DFT results

MACE-MPA-0 (machine-learned potential) run on hexagonal lithium metagallate [P6₃/mmc] finished: average volume per atom = 11.3 Å³/atom; vs measured: LiGaO2 (Pna21): volume = 10.75 Å³/atom (diffraction)
DFT-PBE run on monoclinic ordered W₀.₅Mo₀.₅Si₂ [C2/m] finished: average volume per atom = 13.7 Å³/atom
DFT-PBEsol run on ZrSnS₄, two-dimensional crystal finished: lattice parameter a = 3.628 Å, b = 6.379 Å, ⟨dNN⟩ = 2.547 Å, geometric thickness (center to center of the outermost atoms) = 2.932 Å
DFT (r2SCAN) run on trigonal Cd₂HgS₃ [P3m1] finished: elastic tensor component C33 = 91.89 GPa, elastic tensor component C44 = 14.06 GPa, Poisson's ratio (Hill) = 0.375, polycrystalline longitudinal sound velocity = 3.810 km s⁻¹, transverse wave speed cT in a polycrystalline solid = 1.705 km s⁻¹, Debye temperature from elastic wave velocities = 194.0 K
PET-OMat-S (machine-learned potential) run on monoclinic MoMnB₈ [P2/m] (remark: without LO-TO splitting) finished: top zone-centre optical mode = 943 1/cm
hybrid DFT (HSE06) run on orthorhombic CaMgAsI [Pmm2] finished: computed min. direct gap = 2.085 eV
DFT-PBEsol run on orthorhombic CoNiAl₂ [Cmmm], ε_biax = +0.5% in the (001) plane finished: longest Al–X distance (X = first-shell neighbor) = 2.925 Å, εzz (z normal to the (001) plane) = -0.567 %
MACE-MPA-0 (machine-learned potential) run on rhombohedral ordered Sc₀.₅Ga₀.₅N [R3̄m] finished: enthalpy of formation = -0.99 eV per atom
DFT-PBE run on hexagonal nickelous oxide [P6₃mc], lattice fixed to that of ZnO finished: magnetization M = 0.99 μB per atom
rev-vdW-DF2 run on hexagonal MoSnS₂Te₂ [P6̄m2], P = 3 GPa finished: lattice parameter a = 3.542 Å, lattice constant c = 12.28 Å, density = 6.649 g/cc, ⟨dNN⟩ = 2.669 Å, minimum first-shell distance around Mo = 2.722 Å, longest Mo–X distance (X = first-shell neighbor) = 2.722 Å
SCAN run on chalcopyrite CdGeAs2 [I-42d], +0.75% biaxial strain in the (001) plane finished: ΔE vs. the undeformed cell = 0.593 meV atom⁻¹, average in-plane stress (σxx + σyy)/2 (tensile > 0) = 0.604 GPa
DFT-PBEsol run on α-elemental gallium, ε_biax = -4.5% in the (001) plane (remark: doubtful) finished: b = 7.303 Å, lattice constant c = 4.713 Å, longest Ga–X distance (X = first-shell neighbor) = 2.718 Å; vs measured: Ga (Cmce): a = 4.523, b = 7.661, c = 4.524 Å (diffraction, on the paper's own axes)
hybrid DFT (HSE06) run on Hf2Zr2Se4Te3S, sheet, +2% uniaxial strain along a shortest lattice vector (remark: doubtful: the step to a band edge, which was taken from another method's bands, may not hold here) finished: computed E_gap = 0.24 eV
DFT-PBE run on monoclinic ordered CdS₀.₂₅Se₀.₅Te₀.₂₅ [Cm], [010] axis strained uniaxially by -2% finished: average volume per atom = 29.8 Å³/atom
DFT (r2SCAN) run on hexagonal Ga₂NBr [P6̄m2] finished: hole conductivity effective mass (directional harmonic mean) = 1.302 m_0
DFT-PBEsol run on cubic ScPtSb [F4̄3m], lattice fixed to that of ScNiSb finished: Voigt–Reuss–Hill shear modulus = 75.25 GPa, Young's modulus (Voigt–Reuss–Hill average) = 203.2 GPa, elastic tensor component C11 = 309.6 GPa, elastic tensor component C12 = 184.8 GPa, elastic tensor component C44 = 85.30 GPa
SevenNet-l3i5+D3(BJ) (machine-learned potential) run on tetragonal perovskite lead(II) titanate finished: average volume per atom = 12.9 Å³/atom; vs measured: volume = 12.63 Å³/atom (diffraction)
LDA (VWN) run on tetragonal Sr₂TiRuO₆ [P4/mmm] (remark: doubtful) finished: magnetization M = 0.03 μB per atom
hybrid DFT (HSE06) run on tetragonal ferrous tantalate [P4₂/mnm], ferromagnetic configuration finished: computed E_gap = 1.87 eV
PET-OMat-S (machine-learned potential) run on tetragonal NiCu₂Ru [P4/mmm] finished: K0 = 166 GPa
MACE-MPA-0 (machine-learned potential) run on hexagonal Ga₂H₃P₃O₉ [P6₃/m] finished: average volume per atom = 12.3 Å³/atom; vs measured: volume = 11.55 Å³/atom (diffraction)
PBE0@PBE run on orthorhombic ordered Cd₀.₇₅Zn₀.₂₅Te₀.₅Se₀.₅ [Cmm2], ε_biax = -0.5% in the (010) plane finished: computed min. direct gap = 1.915 eV
AM05 run on ZrNi3 [Pm-3m] (remark: without LO-TO splitting) finished: top zone-centre optical mode = 253 1/cm
DFT (LDA) run on GaP, sheet finished: conduction band minimum below the vacuum level = 4.27 eV